First-principles data

Cs2ZnGe3Se8 (P212121)
functional: BEEF-vdW
mean atomic volume: 34 Å³/atom
experiment: volume = 30.14 Å³/atom (293 K, diffraction)

YAu3 (Pmmn)
functional: SCAN
formation energy from the elements: -0.9 eV atom⁻¹